Co1 Cu1 In1 in I4mm, No. 107, at 8 GPa / HSE06 / computed VBM–CBM gap 0.00 eV
Hf3Sc3CoSb2 in P-62m / HSE06 / computed VBM–CBM gap 0.00 eV
Hf2 Se6 Sn1 in P3̄1m, No. 162 / rev-vdW-DF2 / G_VRH 18.09 GPa / VRH Young's modulus 45.65 GPa / C11 93.46 GPa / C12 27.68 GPa / C13 15.19 GPa / C33 30.71 GPa
Ge1 Hf2 in I4/mcm, No. 140, +1.5% uniaxial strain along [001], other dimensions held / r²SCAN / energy relative to the unstrained structure 3.539 meV/atom / longitudinal stress in uniaxial tension (+) or compression (−) 3.882 GPa
SrMnSb2 in P4/nmm / HSE06 / computed VBM–CBM gap 0.00 eV
Mo1 O6 W1 in P4/mmm, No. 123 / PBEsol / near-Fermi-level density of states (DOS, window half-width ≈ 0.2 eV) 0.188 states/eV per atom
Au1 O7 S2 Ta1 in Cmcm, No. 63 / GW (G0W0@PBE) / computed VBM–CBM gap 3.12 eV
Pb5CdTe6 in P-3m1, at 2 GPa / HSE06 / a 4.495 Å / c lattice constant 21.96 Å / density ρ 8.271 g/cm^3 / mean distance to the closest neighbouring atom 3.161 Å
Al6 La1 Lu1 Mn2 in Fm3̄m, No. 225 / r²SCAN / E_f -0.18 eV atom⁻¹
Mo4CuGeC2 in P-6m2 / r²SCAN / C33 278.2 GPa / C44 95.48 GPa / Poisson's ratio (Voigt–Reuss–Hill average) 0.323 / polycrystalline longitudinal sound velocity 6.204 km/s / shear sound speed (polycrystalline) 3.171 km/s / elastic-constant Debye temperature T_D 449.5 K
Ag1 Mo1 in R3̄m, No. 166 / N12 / near-Fermi-level density of states (DOS, window half-width ≈ 0.2 eV) 0.773 states/eV per atom / Fermi velocity averaged over the Fermi surface 5.828 10⁵ m/s
Ba1 In6 Mg2 Sr1 in C222, No. 21, -3% biaxial strain in the (001) plane / PBEsol / near-Fermi-level density of states (DOS, window half-width ≈ 0.2 eV) 0.321 states/eV per atom / energy relative to the unstrained structure 14.64 meV/atom / mean in-plane normal stress in the tension-positive convention -2.975 GPa
Se1 Sn1 Te5 Zn5 in Cm, No. 8 / r²SCAN (remark: doubtful) / CBM effective mass 0.29 mₑ
PdAg2Cu3Sn6 in P3m1, +2% uniaxial strain along [0001], other dimensions held / PET-OMAD-S (machine-learned potential) / energy relative to the unstrained structure 3.171 meV/atom / longitudinal stress in uniaxial tension (+) or compression (−) 2.469 GPa
In2 La2 O1 Sc2 in I4/mmm, No. 139 / SevenNet-l3i5 (machine-learned potential) / average volume per atom 24.9 Å³ per atom
Cu7 Hg3 in C2/m, No. 12 / LDA / near-Fermi-level density of states (DOS, window half-width ≈ 0.2 eV) 0.280 states/eV per atom
C2 Hf1 N5 Nb6 in Imm2, No. 44, at 16 GPa / PBEsol / near-Fermi-level density of states (DOS, window half-width ≈ 0.4 eV) 0.395 states/eV per atom
Ag3 Ni6 Pd1 Sn2 in P3̄m1, No. 164 / SOGGA (remark: doubtful: it includes the strain energy of another functional's geometry) / E_f -0.03 eV atom⁻¹
Ag2 Cd1 Ge1 S1 Se3 in Amm2, No. 38 / PBEsol / E_f -0.27 eV atom⁻¹
Rb2KHg3Sb2 in R-3m / MACE-MPA-0 (machine-learned potential) (remark: doubtful: it relaxed to a cell whose proportions differ from the given one's by over 8%) / average volume per atom 41.7 Å³ per atom
Sc4CP2 in I4/mmm / r²SCAN / B_0 105 GPa
rhombohedral BiAlO₃, +2.4% uniaxial strain along [11-20] / HSE06 / a 5.357 Å / c lattice constant 13.35 Å / density ρ 8.389 g/cm^3 / mean distance to the closest neighbouring atom 1.942 Å / smallest first-neighbour distance of oxygen 1.860 Å / longest O–neighbour distance in the first coordination sphere 2.042 Å [experimental value: unstrained BiAlO3 (R3c): a = 5.375, c = 13.391 Å (powder); unstrained BiAlO3 (perovskite, R3c): density = 8.201 g/cm³ (from unit-cell volume)]
Al1 Sn1 Ta4 in I422, No. 97 / r²SCAN+SOC / average volume per atom 18.2 Å³ per atom
RbIBr₂ (rubidium dibromoiodide) in R3̄m, No. 166, +2.4% uniaxial strain along [0001] / PBEsol / hole conductivity effective mass (directional harmonic mean) 1.939 mₑ / energy relative to the unstrained structure 0.768 meV/atom / longitudinal stress in uniaxial tension (+) or compression (−) 0.196 GPa